compound; symmetry; case; expt.; functional; volume [Å³ per atom]
In2PAs; R3m; +1% biaxial strain in the (0001) plane; -; MS1; 28
CdHg₂In₃Sb₃O₃; Cm; -; -; MACE-MPA-0 (machine-learned potential); 30
Na₇LiS₄; Pm; -; -; r²SCAN; 20
Mg₂HgZnTe₄; P-4m2; -; -; r²SCAN; 33
Al2S3; R-3; -; -; r²SCAN; 18
BeAu2Br4; I-42m; -; -; SCAN+rVV10; 27
TaVSn₂; I4mm; -; -; r²SCAN; 21
δ-Al₃Ni₂; P-3m1; uniaxially strained by -2% along [11-20]; -; HSE; 13
CaHSCl; P6₃mc; -; -; PET-OMat-S (machine-learned potential); 26
NiAu₃; I4/mmm; -; -; MACE-MPA-0 (machine-learned potential); 16
Ga₃AlP₂Sb₂; P3m1; -; -; GGA-PBEsol; 24
Ga₃AlN₃Sb; Cm; +1.2% isotropic strain within the (001) plane; -; BEEF-vdW; 15
CaCdZn2Te4; R3m; -; -; r²SCAN; 34
pyrite-type SiO2; Pa-3; at 1.5 GPa; SiO2 (P3221) at ambient pressure: volume 12.54 Å³/atom (diffraction); non-SCC DFTB (tight binding); 7
NaLiAgP; F-43m; -; -; r²SCAN; 16
In₂Ga₄NP₄As; P1; -; -; DFT-LDA; 20
Ta₂Nb₂V₂AsP₅; Cm; -; -; r²SCAN; 15
Ag₂Al₇; P-31m; -; -; MS-B86bl; 17
TiWSi; Pnma; -; -; r²SCAN; 15
MgYSn₂; P4/mmm; -; -; SCAN; 24
Sc₂TiO; P6₃/mmc; -; -; r²SCAN; 16
Sc₆Ir₃RuTl₂; I4mm; -; -; PET-OMat-S (machine-learned potential); 19
AuIn; P2₁/m; -; -; r²SCAN; 21
HfCu2; P6/mmm; -; -; N12; 15